Simulation summary

crystal & symmetry & case & method & theoretical E$_{gap}$ [eV] & experimental value \\
\hline
monoclinic Cd$_{5}$BeS$_{3}$Te$_{3}$ & Cm, no. 8 & - & TPSSh & 1.55 & - \\
InSbO4 & Cmcm & - & DFT-HSE06 & 2.63 & - \\
tetragonal Ti$_{8}$Re & I4/mmm, no. 139 & - & DFT-HSE06 & 0.00 & - \\
monoclinic KInP$_{2}$S$_{7}$ & C2, no. 5 & at 2 GPa & DFT-HSE06 & 3.19 & - \\
tetragonal PbGe$_{4}$SiN$_{8}$ & I$\bar{4}$, no. 82 & +1.6% uniaxial strain along [001] & DFT-HSE06 & 2.62 & - \\
anhydrous copper nitroprusside (FeCuC$_{5}$N$_{6}$O) & - & - & MS1 & 1.82 & - \\
monoclinic In$_{4}$S$_{3}$Se$_{2}$Te & Cm, no. 8 & - & HSEsol & 0.00 & - \\
Ag5F4Br & I4/m & - & DFT-r2SCAN & 0.28 & - \\
monoclinic HfZrTi$_{2}$S$_{4}$Se$_{4}$ & C2/m, no. 12 & at 1 GPa & HISS & 0.75 & - \\
trigonal Mg$_{2}$PbCl$_{6}$ & P$\bar{3}$1m, no. 162 & - & DFT-HSE06 & 5.23 & - \\
rhombohedral ZnGa$_{2}$SnO$_{6}$ & R3, no. 146 & - & TASK & 3.49 & - \\
tetragonal Ba$_{4}$Mg$_{3}$Cd & P4/mmm, no. 123 & - & DFT-HSE06 & 0.00 & - \\
triclinic C$_{10}$H$_{10}$Cl$_{2}$CdN$_{6}$O$_{2}$ & P$\bar{1}$, no. 2 & at 1 GPa & HSE06+D3(BJ) & 3.74 & - \\
monoclinic C$_{13}$H$_{10}$N$_{4}$O$_{5}$ & C2, no. 5 & at 1 GPa & r2SCAN+D3(BJ)-ATM & 1.98 & - \\
LaCeCu2Ge2 & P-6m2 & - & HSE12s & 0.00 & - \\
triclinic C$_{32}$H$_{16}$B$_{2}$Co$_{2}$O$_{8}$ & P$\bar{1}$, no. 2 & - & SG4 & 1.59 & - \\
rhombohedral Pb$_{3}$HgSnS$_{5}$ & R3m, no. 160 & - & r2SCANh & 0.87 & - \\
cubic PuRh$_{3}$ & Pm$\bar{3}$m, no. 221 & +2% biaxial strain in the (110) plane & MS-B86bl & 0.00 & unstrained PuRh3 (AuCu3 type, Pm-3m): band gap = 0 eV (metallic, no gap) \\
tetragonal Ti$_{8}$Fe$_{6}$IrPt & I4/mmm, no. 139 & - & HSE12s & 0.00 & - \\
tetragonal Rb$_{4}$HfSe$_{4}$ & I$\bar{4}$2m, no. 121 & +2.25% biaxial strain in the (001) plane, other dimensions held & RS-DDH & 4.23 & - \\
tetragonal Pb$_{2}$TeSe & P4/mmm, no. 123 & on the lattice of Ba2TeSe & DFT (LDA) & 0.00 & unstrained PbSe0.5Te0.5 (alloy, Fm-3m): band gap = 0.3 eV (300 K, optical gap) \\
cubic RaO & Fm$\bar{3}$m, no. 225 & - & HSEsol & 2.87 & - \\
MnRu2As & P4/mmm & spins parallel & DFT-HSE06 & 0.00 & - \\
triclinic C$_{10}$H$_{22}$MgN$_{4}$O$_{16}$P$_{4}$ & P$\bar{1}$, no. 2 & at 8 GPa & HSE06+D3(BJ) & 5.47 & - \\